DFT results

When InSe (R3m) is measured, the formation enthalpy is -118 kJ/mol (powder, 298 K, standard enthalpy from Barin's thermochemical tables). We ran PET-MAD-S 1.6 (machine-learned potential) on epsilon-indium(II) selenide in P-6m2 (remark: doubtful: it includes the strain energy of another functional's geometry) and found that its formation enthalpy is -0.68 eV per atom.
When Cs2AuPbF6 in Fm-3m is calculated with AM05+U+SOC, the density of states within about 0.2 eV of the Fermi energy is 0.220 states/eV per atom.
When MgZnSSe in R3m (at 1 GPa) is calculated with DFT (PBEsol), the lowest ω_opt(Γ) (< 0 if imaginary) is 36.98 cm-1, the mean electronic dielectric constant ε∞ is 5.562, the direction-averaged n(0) is 2.358 and the birefringence Δn (ne − no) is -0.051.
We ran PET-OMat-S (machine-learned potential) on tetragonal BaIrRhSi2 in I-4m2 and found that its shear modulus (VRH average) is 47.59 GPa, its VRH-averaged elastic modulus E is 115.8 GPa, its elastic stiffness c11 is 178.9 GPa, its elastic stiffness c12 is 68.48 GPa, its elastic stiffness c13 is 40.11 GPa and its elastic stiffness c33 is 61.15 GPa.
When orthorhombic GaMgTiZn in Pmmm is calculated with r2SCAN+D3(BJ)-ATM, the density of states within about 0.2 eV of the Fermi energy is 0.417 states/eV per atom and the mean carrier speed at the Fermi energy is 4.671 10⁵ m/s.
We ran r2SCAN+D3(BJ)-ATM on CsKSb2SSe3 in P1 and found that its theoretical band-gap energy is 1.82 eV.
We ran HSE06 hybrid DFT on orthorhombic ordered In0.25Al0.75P0.75As0.25 in Pmm2 and found that its theoretical band-gap energy is 2.08 eV.
We ran DFT (PBEsol) on cubic AgPd in Fd-3m and found that its formation enthalpy is -0.06 eV per atom.
We ran PET-OMAD-S (machine-learned potential) on YTaAs in I4/mmm (+1.5% biaxial strain in the (001) plane) and found that its cell volume per atom is 20.2 Å3/atom.
We ran rVV10 on monoclinic GeHg3Se4 in C2 and found that its formation enthalpy is -0.11 eV per atom.
When Al2O3 (corundum, R-3c) is measured, the thermal conductivity is 40 W/(m K). When θ-Al2O3 in C2/m is calculated with PET-OMAD-S (machine-learned potential), the lattice thermal conductivity at room temperature, averaged over x, y and z is 34.68 W m⁻¹ K⁻¹ and the average lattice thermal conductivity of the isotopically pure crystal at room temperature is 34.74 W m⁻¹ K⁻¹.
We ran DFT (PBEsol) on tetragonal CdZn8 in I4/mmm and found that its cell volume per atom is 15.0 Å3/atom.
We ran r2SCAN meta-GGA on cubic AgCu4Sn in F-43m (remark: without LO-TO splitting) and found that its ω_max(Γ) is 309 cm-1.
When monoclinic Pb6SSeTe4 in C2/m is calculated with optB88-vdW (remark: doubtful), the conduction-band effective mass is 0.14 m_e.
When tetragonal Cd2PbPtSr in I4mm is calculated with DFT-LDA, the density of states within about 0.2 eV of the Fermi energy is 0.551 states/eV per atom.
We ran vdW-DF-cx on hexagonal Ag2Au3Sr in P6/mmm and found that its cell volume per atom is 21.3 Å3/atom.
We ran MS-PBEl on tetragonal AtH2Na3 in I4/mmm (biaxial ε∥ = +1%, (001) plane) and found that its strain energy per atom is 0.866 meV per atom and its mean in-plane stress (negative in compression) is 0.644 GPa.
We ran MACE-MPA-0 (machine-learned potential) on monoclinic As2La6P3Sb in C2/m and found that its ΘD (elastic) is 290.2 K.
When cubic boron monoarsenide (biaxial ε∥ = +2%, (110) plane) is calculated with PET-OMat-S (machine-learned potential), the strain energy per atom is 11.21 meV per atom and the mean in-plane stress (negative in compression) is 6.158 GPa.
When trigonal BiCsHY in P3m1 is calculated with SG4 (remark: without LO-TO splitting), the ω_max(Γ) is 1238 cm-1.
In experiments on BNbO4 (I41/amd), the volume is 8.81 Å³/atom (diffraction). We ran MACE-MPA-0 (machine-learned potential) on BNbO4 in F-43m and found that its cell volume per atom is 18.6 Å3/atom.
When triclinic AlGaHgSeTe3 in P1 is calculated with LAK (remark: doubtful: it includes the strain energy of another functional's geometry), the formation enthalpy is -0.41 eV per atom.
We ran DFT (PBEsol) on trigonal Mg2Na2O7Si2 in P-31m and found that its cell volume per atom is 10.7 Å3/atom.
We ran HSE12s on monoclinic CoFe2Pt3 in P2/m and found that its density of states within about 0.2 eV of the Fermi energy is 0.268 states/eV per atom, its spin polarization near EF is -32.82 % and its maximum atom-resolved spin moment is 3.637 Bohr magnetons.
We ran evGW0@r2SCAN on monoclinic ClS2ScSr in C2/m and found that its theoretical band-gap energy is 4.21 eV.
When Cu2In4SbPSe4 in C222 is calculated with rev-vdW-DF2, the formation enthalpy is -0.29 eV per atom.
When hexagonal RhRu5 in P-62m is calculated with r2SCAN meta-GGA, the calculated density is 12.46 g/cm^3, the mean NN distance is 2.644 angstrom, the lattice parameter a is 4.682 angstrom, the unit-cell edge length c is 4.271 angstrom and the average nearest-neighbor distance at the 12-coordinate Rh site is 2.677 angstrom.
We ran r2SCAN meta-GGA on Mo2RuIr5Al4 in I4/mmm (+1.6% uniaxial strain along [100], other dimensions held) and found that its lowest ω_opt(Γ) (< 0 if imaginary) is 96.33 cm-1.
When tetragonal Cu2Ti3 in I4/mmm (under 4 GPa) is calculated with DFT-LDA, the theoretical band-gap energy is 0.00 eV.
When monoclinic Br4CaPb3Te2 in Pm is calculated with HSE06 hybrid DFT, the theoretical band-gap energy is 2.69 eV.
When tetragonal MgScSe2 in P4/mmm is calculated with DFT (PBEsol), the ΘD (elastic) is 358.6 K.
We ran r2SCAN meta-GGA on orthorhombic As2CrCuSr in F222 and found that its calculated density is 5.710 g/cm^3, its mean NN distance is 2.641 angstrom and its mean nearest-neighbour (NN) distance of strontium for a coordination number of 20 is 3.636 angstrom.